Calculated properties

[PBEsol] HfO2 (P42/nmc): calculated band gap = 4.44 eV [observed: HfO2 (phase not stated): band gap 5.8 eV (approximate value)]
[r2SCAN] niobium monoxide, (110) film, about 8 Å thick: density of states within about 0.2 eV of the Fermi level = 0.652 states/eV per atom
[HSE06] GaInSeTe, sheet: calculated band gap = 1.20 eV
[HSE06@PBE] SiGe (#15), (0 0 1) surface, 13.9 Å film, hydrogen-capped: calculated band gap = 1.56 eV [observed: Si0.5Ge0.5 (alloy, amorphous): optical gap 1.45 eV (film, hydrogenated a-Si,Ge:H, about 50 at.% Ge, glow discharge, Tauc plot)]
[PBE] La4Mg3Zn (Im-3m): longitudinal speed of sound in a polycrystal = 3.673 km/s, transverse speed of sound in a polycrystal = 2.116 km/s, elastic Debye temperature = 225.3 K
[HSE06] Ge2N2O (Cmc21): calculated band gap = 4.10 eV
[r²SCAN+rVV10] NiCo2TiSi5 (#44), V_{Ti}×, 36-atom cell: density of states within about 0.4 eV of the Fermi level = 0.406 states/eV per atom
[PBE] L12 Fe3Pt (Pm-3m): density of states within about 0.2 eV of the Fermi level = 1.145 states/eV per atom, mean Fermi velocity = 3.175 10⁵ m/s, spin polarisation near the Fermi level = -37.02 %, largest spin moment on one atom = 2.582 μB [observed: ordered moment 2.7 μB (for Fe)]
[PBEsol] PbSnSeTe (R3m), (11-20) surface, 4.4 Å film: calculated smallest direct gap = 1.159 eV
[r2SCAN] Zn2SSe (#115), S_{Se}×, 32-atom cell, from the pure elements: formation energy = -0.29 eV
[PBEsol] GaCoFeMn (#216): lattice constant a = 5.623 Å [observed: a = 5.811 Å (300 K, powder X-ray diffraction)]
[PBEsol] Pb4SnSe4Te (R3m), (11-20) surface, 8.7 Å film: electron affinity = 3.82 eV